When a sheet of CrSBr (space group Pmmn) (1 layer) is calculated with r2SCAN+rVV10, the computed band gap is 1.12 eV. In the lab, CrSBr (Pmmn) shows an optical gap of 1.33 eV (film, 1 layer, 4 K, micro-photoluminescence).

We ran DFT-PBEsol on the (1 1 0) face of beta-cristobalite silica (space group I-42d) (7.1 Å thick film) and found that its mean NN distance is 1.584 angstrom, its slab thickness between the outermost nuclei is 6.270 angstrom and its minimum atomic pair distance r_min is 1.520 angstrom.

We ran MACE-MPA-0 (machine-learned potential) on popovite (Cu5As2O10) and found that its cell volume per atom is 12.3 Å³ per atom.

We ran DFT-PBEsol on K2La2Si3CO12 (space group Pm) and found that its average electron effective mass is 0.70 m0.

We ran vdW-DF-C09 on a two-dimensional (2D) nanosheet of SnGeS2Se2 (space group Pm) (3-layer stack) (remark: doubtful) and found that its IP is 5.76 eV.

We ran SevenNet-l3i5 (machine-learned potential) on Sc2InAlGaN5 (space group C2/m) and found that its K0 is 200 GPa.

When the (100) surface of orthorhombic PtSi (space group Pnma) (5.7 Å film) is calculated with RPBE, the average DOS within approximately ±0.2 eV of the Fermi level is 0.569 states/eV per atom.

We ran PET-MAD-S 1.6+D3(BJ) (machine-learned potential) on BiSb5Te9 (space group Cm) and found that its cell volume per atom is 33.3 Å³ per atom.

When HfTiVN3 (space group P3m1) is calculated with DFT-PBEsol, the average DOS within approximately ±0.4 eV of the Fermi level is 0.510 states/eV per atom.

When the (0 0 1) face of fcc nickel (19.3 Å thick film) is calculated with SevenNet-0 (machine-learned potential), the surface energy per unit area is 1.94 J/m^2. Experiment gives Ni (Fm-3m) a mean surface energy of 2.3 J/m².

When the (11-20) surface of Hf2Zr2CN3 (space group P-3m1) (4.7 Å film) is calculated with DFT-PBEsol, the average DOS within approximately ±0.2 eV of the Fermi level is 0.721 states/eV per atom.

When Hf2ZrWO8 (space group P-4m2) is calculated with DFT-PBEsol, the crystallographic density Dx is 9.915 g/cm³, the mean NN distance is 2.078 angstrom, the lattice parameter along the a axis is 3.559 angstrom, the lattice constant c is 10.05 angstrom, the average distance from Hf to its 8 nearest neighbors is 2.196 angstrom and the average distance from Zr to its 8 nearest neighbors is 2.203 angstrom.

When the neutral Al vacancy (VAl) (site 1 of 3) in Be2Al3GaO8 (space group Pm) (42-atom cell, μi = μi(pure element)) is calculated with DFT-PBE, the formation energy is 11.95 eV.

We ran DFT-PBE on the (10-10) face of SiSn (space group P6_3mc) (11.0-Å-thick slab passivated with hydrogen) and found that its electron affinity (EA) is 3.63 eV.

When Li4TaNb3O12 (space group R3) is calculated with MACE-MPA-0+D3(BJ) (machine-learned potential), the cell volume per atom is 10.7 Å³ per atom.

When the neutral In vacancy (VIn) in LiIn (space group Pm-3m) (32 atoms/cell) is calculated with SCAN, the average DOS within approximately ±0.4 eV of the Fermi level is 0.306 states/eV per atom.

We ran r2SCAN+SOC on Cs2ZrPAs (space group Immm) and found that its average DOS within approximately ±0.2 eV of the Fermi level is 1.130 states/eV per atom.

When NbCu (space group P6_3/mmc) is calculated with DFT-PBEsol, the E_form is 0.58 eV/atom.

When the (1 1 0) face of ScTaFeCo (space group P4mm) (6.5 Å thick film) is calculated with DFT-PBE, the surface energy per unit area is 2.00 J/m^2.

When thorium diantimonide (ThSb2) (space group Cmme) (at a (110) biaxial strain of +1.5%) is calculated with DFT-PBEsol, the lattice parameter along the a axis is 6.130 angstrom, the b lattice parameter is 6.267 angstrom and the lattice constant c is 9.134 angstrom.

When the (1 0 0) face of Si3C2Ge (space group I-4m2) (4.9 Å thick film) is calculated with DFT-PBE, the work function Φ is 5.03 eV.

We ran LAK on MoSi3C4 (space group P3m1) and found that its average DOS within approximately ±0.4 eV of the Fermi level is 0.210 states/eV per atom.

We ran revPBE+D3 on a two-dimensional (2D) nanosheet of BiSbTe3 (space group R3m) (2-layer stack) and found that its IP is 4.78 eV.

When the (11-20) face of BeZn2S3 (space group P3m1) (3.7 Å thick film) is calculated with DFT-PBEsol, the surface energy per unit area is 0.42 J/m^2.

When the (0 0 1) face of MnNbSi2 (space group P2_1) (14.3 Å thick film) is calculated with MACE-MPA-0 (machine-learned potential), the surface energy per unit area is 1.99 J/m^2.

When BaSrTiHfO6 (space group I-4) is calculated with MACE-MPA-0 (machine-learned potential), the E_form is -3.38 eV/atom.

We ran rVV10 on NbZr3O8 (space group Pmm2) (remark: doubtful) and found that its average DOS within approximately ±0.4 eV of the Fermi level is 0.299 states/eV per atom.

When Ta4SeS (space group P4mm) is calculated with PBE+D3(BJ), the cell volume per atom is 17.2 Å³ per atom.

When the neutral W vacancy (VW) in a sheet of tungsten disulfide (WS2) (36 atoms/cell) is calculated with DFT-HSE06, the electron affinity (EA) is 5.26 eV.

When the (1 0 0) face of rutile hafnia (space group P4_2/mnm) (12.0 Å thick film) is calculated with DFT-PBEsol, the surface energy per unit area is 1.42 J/m^2.

We ran DFT-PBE on the (11-20) surface of Sn2GeSeTe2 (space group P3m1) (4.3 Å film) and found that its electron affinity (EA) is 3.84 eV.

When the (11-20) face of TaCu (space group R-3m) (8.4 Å thick film) is calculated with WC, the work function Φ is 3.47 eV.